ZnB₁₂O₁₄(OH)₁₀ (space group P2₁/c), on the r2SCAN+rVV10 structure by HISS => theoretical band gap E_g 8.9 eV
Th₃Si₂ (space group P4/mbm) by vdW-DF-cx => formation energy -0.7 eV atom⁻¹; vs experimental value: formation enthalpy -279.6 kJ/mol (298 K)
Cd₄P₂I₃ (space group Pbca) by SCAN => formation energy -0.4 eV atom⁻¹
vulcanite CuTe (space group Pmmn) by vdW-DF2 => formation energy 0.0 eV atom⁻¹; vs experimental value: formation enthalpy -0.13 eV/atom (298 K)
ScOs₂ (space group P6₃/mmc) by AM05 => spin contribution to the Os magnetic moment 0.00 μ_B
CuAl2O4 (space group Fd-3m) by LAK => lattice parameter a 8.128 Å; vs experimental value: a = 8.086 Å (cubic spinel, 298 K)
forsterite (Mg2SiO4) (space group Pnma) by r2SCAN+rVV10 => bulk modulus B 135 GPa; vs experimental value: bulk modulus 129 GPa (olivine, single crystal, Brillouin scattering)
ZrGeTe₄ (space group Cmc2₁), on the r2SCAN+rVV10 structure by HSE06 with spin-orbit coupling => theoretical smallest valence-to-conduction band separation at the same k-point 0.74 eV
L12 LaPd₃ by r2SCANh => lattice parameter a 4.196 Å; vs experimental value: a = 4.226 Å (295 K)
TiBr₂ (space group P3̄m1) by HSE06+D3 => lattice parameter a 3.792 Å, lattice constant c 6.088 Å; vs experimental value: a = 3.629, c = 6.492 Å (CdI2 type)
Cs₂CrO₄ (space group Pnma) by PBE+D3 => theoretical band gap E_g 3.1 eV
columbite MnNb₂O₆ by LDA => spin contribution to the Mn magnetic moment 3.70 μ_B